BaZr2O5 (C2/m) was studied in rigid-ion Morse (force field), where its Voigt–Reuss–Hill shear modulus equals 66.47 GPa, its Young's modulus (Voigt–Reuss–Hill average) equals 170.1 GPa, its Poisson's ratio (Hill) equals 0.280, its polycrystalline P-wave velocity equals 6.338 km s⁻¹, its transverse elastic wave velocity in the polycrystal equals 3.506 km s⁻¹ and its Debye temperature (elastic) equals 468.0 K. Al3NP2 (P3m1) was studied in r2SCAN, where its Voigt–Reuss–Hill shear modulus equals 55.06 GPa, its Young's modulus (Voigt–Reuss–Hill average) equals 141.2 GPa, its single-crystal elastic constant C11 equals 176.5 GPa, its single-crystal elastic constant C12 equals 69.59 GPa and its single-crystal elastic constant C13 equals 58.30 GPa. Cd6S3Se2Te (#156) was studied in Stillinger-Weber (force field), where its Voigt–Reuss–Hill shear modulus equals 32.16 GPa, its Young's modulus (Voigt–Reuss–Hill average) equals 80.69 GPa, its single-crystal elastic constant C11 equals 99.11 GPa, its single-crystal elastic constant C12 equals 33.38 GPa, its single-crystal elastic constant C13 equals 30.76 GPa and its single-crystal elastic constant C33 equals 105.5 GPa. hafnium oxide (#137) was studied in PBE (remark: doubtful), where its Voigt–Reuss–Hill shear modulus equals 48.17 GPa, its Young's modulus (Voigt–Reuss–Hill average) equals 132.7 GPa and its Poisson's ratio (Hill) equals 0.377. Experiment gives HfO2 (P21/c) a shear modulus of 109.2 GPa (powder, sonic resonance at room temperature). Experiment gives HfO2 (phase not stated) a Young's modulus of 220 GPa and a Poisson's ratio of 0.25 (bulk value). Within MACE-MPA-0 (machine-learned potential), ZrSnH4 (R-3m) is found to have a Voigt–Reuss–Hill shear modulus of 45.08 GPa, a Young's modulus (Voigt–Reuss–Hill average) of 116.9 GPa, a single-crystal elastic constant C11 of 192.0 GPa, a single-crystal elastic constant C12 of 102.6 GPa, a single-crystal elastic constant C13 of 38.23 GPa and a single-crystal elastic constant C33 of 146.9 GPa. Within RPBE, zinc blende copper(I) chloride (#216) (started as R3m) is found to have a Voigt–Reuss–Hill shear modulus of 10.59 GPa, a Young's modulus (Voigt–Reuss–Hill average) of 29.09 GPa, a total energy per atom referenced to the wurtzite (B4) structure of -1.35 meV/atom, a Poisson's ratio (Hill) of 0.373 and a polycrystalline P-wave velocity of 3.693 km s⁻¹. Experimentally, it has a shear modulus of 8.9 GPa, a Young's modulus of 24.8 GPa, a Poisson's ratio of 0.396 (zincblende, Hill average from single-crystal stiffnesses, ultrasonic pulse) and a longitudinal speed of sound of 3.512 km/s (zincblende, Hill average from single-crystal stiffnesses, ultrasonic pulse). rock salt magnesium sulfide was studied in PBEsol, where its Voigt–Reuss–Hill shear modulus equals 55.29 GPa, its Young's modulus (Voigt–Reuss–Hill average) equals 134.5 GPa, its single-crystal elastic constant C11 equals 154.9 GPa, its single-crystal elastic constant C12 equals 41.02 GPa and its single-crystal elastic constant C44 equals 54.22 GPa. Within PET-OMat-S (machine-learned potential), ordered Ta5Ge1.5Si1.5 (#42) is found to have a Voigt–Reuss–Hill shear modulus of 127.7 GPa, a Young's modulus (Voigt–Reuss–Hill average) of 317.1 GPa, a Poisson's ratio (Hill) of 0.242, a polycrystalline P-wave velocity of 5.301 km s⁻¹, a transverse elastic wave velocity in the polycrystal of 3.094 km s⁻¹ and a Debye temperature (elastic) of 401.9 K. ordered In0.5Ga0.5Sb0.5As0.5 (#25) was studied in PBEsol, where its Voigt–Reuss–Hill shear modulus equals 27.67 GPa, its Young's modulus (Voigt–Reuss–Hill average) equals 70.62 GPa, its Poisson's ratio (Hill) equals 0.276, its Vickers hardness predicted by an empirical model equals 4.179 GPa, its polycrystalline P-wave velocity equals 4.040 km s⁻¹ and its transverse elastic wave velocity in the polycrystal equals 2.247 km s⁻¹. ordered Mg0.5Zn0.5Sn0.5Si0.5O3 (#146) was studied in rigid-ion Morse (force field), where its Voigt–Reuss–Hill shear modulus equals 74.37 GPa, its Young's modulus (Voigt–Reuss–Hill average) equals 194.2 GPa, its single-crystal elastic constant C11 equals 330.2 GPa, its single-crystal elastic constant C12 equals 143.4 GPa, its single-crystal elastic constant C13 equals 78.50 GPa and its single-crystal elastic constant C33 equals 265.2 GPa. Within LDA, ordered Ca3Sn0.5Ge0.5O (#123) (remark: doubtful) is found to have a Voigt–Reuss–Hill shear modulus of 50.64 GPa, a Young's modulus (Voigt–Reuss–Hill average) of 120.6 GPa, a single-crystal elastic constant C11 of 135.2 GPa, a single-crystal elastic constant C12 of 24.19 GPa, a single-crystal elastic constant C13 of 34.42 GPa and a single-crystal elastic constant C33 of 127.6 GPa. Within GFN1-xTB (tight binding), hexagonal-diamond Ge (P63/mmc) is found to have a Voigt–Reuss–Hill shear modulus of 31.33 GPa, a Young's modulus (Voigt–Reuss–Hill average) of 81.76 GPa and an E − E(diamond structure) of 6.06 meV/atom. As measured, Ge (Fd-3m) has a shear modulus of 55.7 GPa (isotropic average) and a Young's modulus of 132 GPa. ordered NiAs0.5Sb0.5 (#187) was studied in MACE-MPA-0 (machine-learned potential), where its Voigt–Reuss–Hill shear modulus equals 49.33 GPa, its Young's modulus (Voigt–Reuss–Hill average) equals 129.9 GPa, its single-crystal elastic constant C11 equals 187.7 GPa, its single-crystal elastic constant C12 equals 104.6 GPa, its single-crystal elastic constant C13 equals 73.94 GPa and its single-crystal elastic constant C33 equals 183.9 GPa. Within LDA, Sn3S2Se (#164) is found to have a Voigt–Reuss–Hill shear modulus of 32.51 GPa, a Young's modulus (Voigt–Reuss–Hill average) of 83.15 GPa, a single-crystal elastic constant C11 of 105.1 GPa, a single-crystal elastic constant C12 of 33.00 GPa, a single-crystal elastic constant C13 of 50.66 GPa and a single-crystal elastic constant C33 of 84.93 GPa. Cu2ZnCa3O6 (#10) was studied in SevenNet-0 (machine-learned potential), where its Voigt–Reuss–Hill shear modulus equals 55.58 GPa and its Young's modulus (Voigt–Reuss–Hill average) equals 143.4 GPa. Within MACE-MPA-0 (machine-learned potential), AlInScN3 (#156) is found to have a Voigt–Reuss–Hill shear modulus of 109.4 GPa, a Young's modulus (Voigt–Reuss–Hill average) of 278.7 GPa, a single-crystal elastic constant C11 of 376.1 GPa, a single-crystal elastic constant C12 of 145.1 GPa, a single-crystal elastic constant C13 of 102.0 GPa and a single-crystal elastic constant C33 of 395.1 GPa. B1 potassium bromide was studied in TPSS, where its Voigt–Reuss–Hill shear modulus equals 7.07 GPa, its Young's modulus (Voigt–Reuss–Hill average) equals 17.77 GPa, its single-crystal elastic constant C11 equals 26.88 GPa, its single-crystal elastic constant C12 equals 4.77 GPa and its single-crystal elastic constant C44 equals 5.21 GPa. Experimentally, it has a shear modulus of 7.9 GPa (rock salt, single crystal, 300 K, Hill average of single-crystal constants, ultrasonic pulse), a Young's modulus of 27 GPa, a C11 of 35 GPa (single crystal, 298 K, adiabatic), a C12 of 5.8 GPa (NaCl type, single crystal, 298 K, adiabatic) and a C44 of 5.07 GPa (NaCl structure, single crystal, 298 K, adiabatic, ultrasonic). Within PET-OMat-S (machine-learned potential), NbCrCN (#160) is found to have a Voigt–Reuss–Hill shear modulus of 70.58 GPa, a Young's modulus (Voigt–Reuss–Hill average) of 193.9 GPa, a single-crystal elastic constant C11 of 461.1 GPa, a single-crystal elastic constant C12 of 187.4 GPa, a single-crystal elastic constant C13 of 165.6 GPa and a single-crystal elastic constant C33 of 363.3 GPa. Within PET-MAD-S 1.6+D3(BJ) (machine-learned potential), SnTiSSe3 (P3m1) is found to have a Voigt–Reuss–Hill shear modulus of 23.42 GPa, a Young's modulus (Voigt–Reuss–Hill average) of 58.58 GPa, a single-crystal elastic constant C11 of 115.8 GPa, a single-crystal elastic constant C12 of 31.56 GPa, a single-crystal elastic constant C13 of 12.29 GPa and a single-crystal elastic constant C33 of 47.93 GPa. Within PET-OMat-S (machine-learned potential), ordered Mg2Sn0.25Si0.25Ge0.5 (#139) is found to have a Voigt–Reuss–Hill shear modulus of 35.06 GPa, a Young's modulus (Voigt–Reuss–Hill average) of 83.59 GPa, a single-crystal elastic constant C11 of 94.43 GPa, a single-crystal elastic constant C12 of 21.39 GPa, a single-crystal elastic constant C13 of 20.78 GPa and a single-crystal elastic constant C33 of 92.71 GPa. B2 RuZr was studied in PET-OMat-S (machine-learned potential), where its Voigt–Reuss–Hill shear modulus equals 80.87 GPa, its Young's modulus (Voigt–Reuss–Hill average) equals 211.1 GPa, its single-crystal elastic constant C11 equals 343.5 GPa, its single-crystal elastic constant C12 equals 98.81 GPa, its single-crystal elastic constant C44 equals 60.93 GPa and its Poisson's ratio (Hill) equals 0.305. Within LDA, cubic perovskite cesium cadmium chloride is found to have a Voigt–Reuss–Hill shear modulus of 18.61 GPa, a Young's modulus (Voigt–Reuss–Hill average) of 48.54 GPa, a Poisson's ratio (Hill) of 0.304, a polycrystalline P-wave velocity of 3.940 km s⁻¹ and a transverse elastic wave velocity in the polycrystal of 2.089 km s⁻¹. lanthanum arsenide (#194) (started as wurtzite) was studied in SevenNet-0 (machine-learned potential), where its Voigt–Reuss–Hill shear modulus equals 9.63 GPa, its Young's modulus (Voigt–Reuss–Hill average) equals 26.89 GPa and its relative energy (rocksalt phase = 0) equals 240.0 meV/atom. BiSbTe3 (#160) was studied in SevenNet-l3i5+D3(BJ) (machine-learned potential), where its Voigt–Reuss–Hill shear modulus equals 16.23 GPa, its Young's modulus (Voigt–Reuss–Hill average) equals 42.51 GPa, its single-crystal elastic constant C11 equals 62.68 GPa, its single-crystal elastic constant C12 equals 24.06 GPa, its single-crystal elastic constant C13 equals 29.72 GPa and its single-crystal elastic constant C33 equals 45.46 GPa. PtHfSe4 (#10) was studied in PET-OMat-S+D3(BJ) (machine-learned potential), where its Voigt–Reuss–Hill shear modulus equals 12.60 GPa and its Young's modulus (Voigt–Reuss–Hill average) equals 32.49 GPa. ordered Ge0.5Si2.5N4 (#166) was studied in PET-OMat-S (machine-learned potential), where its Voigt–Reuss–Hill shear modulus equals 230.6 GPa, its Young's modulus (Voigt–Reuss–Hill average) equals 539.5 GPa, its single-crystal elastic constant C11 equals 619.2 GPa, its single-crystal elastic constant C12 equals 122.5 GPa, its single-crystal elastic constant C13 equals 71.89 GPa and its single-crystal elastic constant C33 equals 679.1 GPa. MgSiPAs (R3m) was studied in PET-MAD-S 1.6 (machine-learned potential), where its Voigt–Reuss–Hill shear modulus equals 22.89 GPa, its Young's modulus (Voigt–Reuss–Hill average) equals 60.54 GPa, its single-crystal elastic constant C11 equals 82.98 GPa, its single-crystal elastic constant C12 equals 43.23 GPa, its single-crystal elastic constant C13 equals 34.08 GPa and its single-crystal elastic constant C33 equals 127.4 GPa. Hf2Si2SO7 (Cm) was studied in MACE-MPA-0 (machine-learned potential), where its Voigt–Reuss–Hill shear modulus equals 58.79 GPa, its Young's modulus (Voigt–Reuss–Hill average) equals 150.0 GPa, its Poisson's ratio (Hill) equals 0.276, its polycrystalline P-wave velocity equals 5.568 km s⁻¹, its transverse elastic wave velocity in the polycrystal equals 3.098 km s⁻¹ and its Debye temperature (elastic) equals 441.6 K. W3Ta (P2/m) was studied in EAM (force field), where its Voigt–Reuss–Hill shear modulus equals 130.5 GPa, its Young's modulus (Voigt–Reuss–Hill average) equals 338.5 GPa, its Poisson's ratio (Hill) equals 0.297, its polycrystalline P-wave velocity equals 4.920 km s⁻¹, its transverse elastic wave velocity in the polycrystal equals 2.644 km s⁻¹ and its Debye temperature (elastic) equals 346.7 K. ZrBaO2I2 (#99) was studied in SevenNet-0+D3(BJ) (machine-learned potential), where its Voigt–Reuss–Hill shear modulus equals 19.48 GPa, its Young's modulus (Voigt–Reuss–Hill average) equals 49.29 GPa, its single-crystal elastic constant C11 equals 115.0 GPa, its single-crystal elastic constant C12 equals 32.95 GPa, its single-crystal elastic constant C13 equals 15.36 GPa and its single-crystal elastic constant C33 equals 29.69 GPa. LuAP (#160) was studied in SevenNet-0 (machine-learned potential), where its Voigt–Reuss–Hill shear modulus equals 81.83 GPa, its Young's modulus (Voigt–Reuss–Hill average) equals 213.7 GPa, its single-crystal elastic constant C11 equals 266.6 GPa, its single-crystal elastic constant C12 equals 129.8 GPa, its single-crystal elastic constant C13 equals 142.8 GPa and its single-crystal elastic constant C33 equals 292.0 GPa. Au4LaKO8 (#82) was studied in MACE-MPA-0+D3(BJ) (machine-learned potential), where its Voigt–Reuss–Hill shear modulus equals 35.40 GPa, its Young's modulus (Voigt–Reuss–Hill average) equals 93.95 GPa, its single-crystal elastic constant C11 equals 117.5 GPa, its single-crystal elastic constant C12 equals 59.26 GPa, its single-crystal elastic constant C13 equals 67.65 GPa and its single-crystal elastic constant C33 equals 228.8 GPa.